compound; symmetry; case; method; remark; result; lab value
TiSi; Cmmm; -1% uniaxial strain along [001]; PBEsol; -; theoretical band gap 0.00 eV; unstrained TiSi (Pnma): band gap = 0 eV (metallic, no gap)
Sn5SeTe4; R-3m; -; PBEsol; -; "a-axis lattice constant 4.401 Å; c-axis length 53.77 Å; ρ 6.533 g/cm³; mean nearest-neighbour distance 3.096 Å; distance from tin to the closest atom in its first coordination shell 3.000 Å; distance from tin to the furthest atom in its first coordination sphere 3.141 Å"; -
V3PdHg8; P4/mmm; -; PBEsol; -; net magnetization 0.76 μ_B/atom; -
w-AlN; -; on the lattice of GaN; PBEsol; without LO-TO splitting; highest optical phonon frequency at Γ 651 cm⁻¹; AlN (F-43m): highest zone-centre phonon = 646 cm⁻¹ (film, infrared spectroscopic ellipsometry)
MgO; -; ultrathin sheet; LDA; -; mean 2D Young's modulus 189.4 N/m; -
CsGaS2-mC16; C2/c; +0.5% uniaxial strain along [010]; rev-vdW-DF2; -; theoretical band gap 2.82 eV; -
Ti2MoPtSi4; Pm; -; PET-MAD-S 1.6 (machine-learned potential); -; bulk modulus 154 GPa; -
Ba2FeSnO6; Fm-3m; -; PET-OMat-S (machine-learned potential); -; bulk modulus 111 GPa; -